DFT results

| compound | symmetry | case | experimental value | functional | remark | result |
|---|---|---|---|---|---|---|
| CsMoMn$_3$O$_9$ | P$\bar{6}$c2 | - | - | PBE+U | - | mean atomic volume 17.6 Å3/atom |
| RuCoNiAl$_6$ | Imm2 | - | - | DFT-PBEsol | - | ΔE$_f$ -0.32 eV/atom |
| GeSnO$_3$ | Amm2 | - | - | PW91 | - | m$_h$* (harmonic average over directions) 1.800 mₑ |
| HfSi$_2$O$_6$ | C2 | - | - | DFT-PBEsol | without LO-TO splitting | highest phonon wavenumber at q = 0 (without LO–TO splitting) 1081 cm-1 |
| Hf$_2$ZrNbO$_8$ | P$\bar{4}$m2 | - | - | DFT-PBE | - | mass density 8.280 g/cm³; mean NN distance 2.061 Å; a-axis lattice constant 3.592 Å; c-axis lattice parameter 10.40 Å; avg. NN distance at the Nb site (4 neighbors) 2.045 Å |
| GaBNAs | P$\bar{6}$m2 | - | - | PET-OMAD-S+D3(BJ) (machine-learned potential) | - | mean atomic volume 15.3 Å3/atom |
| Ni$_4$AuCuSn$_2$ | R$\bar{3}$m | [11$\bar{2}$0] axis strained uniaxially by -0.75% | - | DFT (LDA) | - | mean atomic volume 13.2 Å3/atom |
| BiAlO$_3$ | P6$_3$/mmc | keeping the YAlO$_3$ lattice | - | DFT-PBE | - | mean NN distance 1.911 Å; avg. NN distance at the Bi site (6 neighbors) 2.294 Å |
| AcH$_2$ | Fm$\bar{3}$m | - | - | DFT-r2SCAN | - | softest optical mode frequency at q = 0 (negative if unstable) 784.5 cm-1 |
| InGa$_3$Se$_4$ | P3m1 | (0001) in-plane biaxial strain of -1% | - | PBE+D3(BJ) | - | effective mass of electrons 0.10 mₑ |
| MgZn$_2$Te$_3$ | P6$_3$mc | keeping the CdZn$_2$Te$_3$ lattice | - | MACE-MPA-0 (machine-learned potential) | without LO-TO splitting | highest phonon wavenumber at q = 0 (without LO–TO splitting) 253 cm-1 |
| AuAg$_2$In$_2$ | Aea2 | pressure: 2 GPa | - | DFT-r2SCAN | - | mean atomic volume 20.8 Å3/atom |
| LiInSn2O6 | Pmm2 | - | - | MACE-MPA-0+D3(BJ) (machine-learned potential) | - | bulk elastic modulus 94 GPa |
| V4CoAs | P4/mcc | - | - | DFT-PBE | - | net spin moment 0.00 μ_B/atom |
| MgCd$_3$S$_2$Se$_2$ | Amm2 | - | - | DFT-PBEsol | - | ΔE$_f$ -0.76 eV/atom |
| HfVNb$_2$N$_4$ | P2/m | +1.6% equibiaxial strain in (100), other strain components zero | - | PET-OMAD-S (machine-learned potential) | - | elastic strain energy 10.97 meV per atom; average in-plane stress (tensile positive) 10.32 GPa |
| PbMgS$_2$ | R3m | - | - | rev-vdW-DF2 | - | mass density 4.360 g/cm³; mean NN distance 2.549 Å; a-axis lattice constant 4.088 Å; c-axis lattice parameter 23.34 Å; avg. NN distance at the Mg site (4 neighbors) 2.473 Å |
| hexagonal perovskite RbNiCl$_3$ | - | (0001) in-plane biaxial strain of -3% | unstrained RbNiCl3 (P63/mmc): ordered moment = 1.3 μB (for Ni, neutron diffraction) | DFT-PBEsol | - | maximum spin magnetic moment on a single atom 1.407 μB; elastic strain energy 7.629 meV per atom; average in-plane stress (tensile positive) -1.699 GPa |
| Mo$_2$S$_3$Se | P2$_1$/m | (001) in-plane biaxial strain of +2.4% | - | rev-vdW-DF2 | - | elastic strain energy 15.72 meV per atom; average in-plane stress (tensile positive) 5.632 GPa |
| GeSi$_{11}$ | P$\bar{4}$m2 | (001) in-plane biaxial strain of +3.6% | - | HSEsol | doubtful: the step to a band edge, which was taken from another method's bands, may not hold here | computed E$_g$ (direct) 0.584 eV |
| TiNb$_2$TaO$_8$ | Pm | (010) in-plane biaxial strain of -1.6% | - | DFT-r2SCAN | - | average DOS within approximately ±0.4 eV of the Fermi level 0.518 states/eV per atom; elastic strain energy 7.451 meV per atom; average in-plane stress (tensile positive) -5.820 GPa |
| YScAl$_2$O$_6$ | P$\bar{3}$m1 | - | - | SevenNet-l3i5 (machine-learned potential) | - | mean atomic volume 11.3 Å3/atom |
| Na2Zr2MnF14 | C2/m | - | - | PBE+U | - | mean atomic volume 15.4 Å3/atom |
| ScInN2 | P4/mmm | - | - | MS2 | - | effective mass of electrons 0.11 mₑ |